tetragonal IrCuAl4 (space group P4/mcc, #124) | PET-MAD-S 1.6 (machine-learned potential) | volume: 16 Å³ per atom
B4PAs2Sb (space group R3m), +1% biaxial strain in the (11-20) plane | HSE | volume: 14 Å³ per atom
rhombohedral Sc2AsPO6 (space group R3m, #160) | GGA-PBEsol (remark: doubtful) | electron effective mass: 2.55 electron masses
rhombohedral Zr2W3Al (space group R-3m, #166) | GGA-PBEsol (remark: doubtful) | resistivity times mean free path, ρλ (along c): 12.18 10⁻¹⁶ Ω m²
trigonal CsRbLiInH6 (space group P3m1, #156), -1.6% equibiaxial strain in (0001) | HSE | computed smallest direct gap: 2.813 eV
WAg2Cu (space group I4/mmm) | r²SCAN | formation energy: 0.9 eV per atom
CdMg4S2Te3 (space group Cm) | r²SCAN+rVV10 (remark: doubtful) | hole mass (harmonic mean over directions): 0.656 m_e
ilmenite-type LiAsO3 (space group R-3) | TM | volume: 9 Å³ per atom; vs experiment: volume = 9.48 Å³/atom (diffraction)
Na2LaScSeS3 (space group Pm) | r²SCAN50 | computed band gap: 5.3 eV
monoclinic Sr4Pd3PtAs4 (space group C2, #5) | r²SCAN | density: 6.904 g/cm³ | mean distance to the nearest neighbour: 2.751 Å | lattice constant a: 6.108 Å | lattice constant b: 15.02 Å | lattice constant c: 6.107 Å | β of the conventional cell: 90.65 °
orthorhombic AlB2N3 (space group Imm2, #44), pressurized to 10 GPa | r²SCAN | lattice constant a: 2.693 Å | lattice constant b: 8.099 Å | lattice constant c: 3.876 Å | density: 3.560 g/cm³ | mean distance to the nearest neighbour: 1.601 Å | shortest distance from B to its first shell of neighbours: 1.557 Å
cubic magnesium orthogermanate (space group Fd-3m, #227) | PET-OMAD-S (machine-learned potential) | volume: 10 Å³ per atom; vs experiment: volume = 10.01 Å³/atom (diffraction)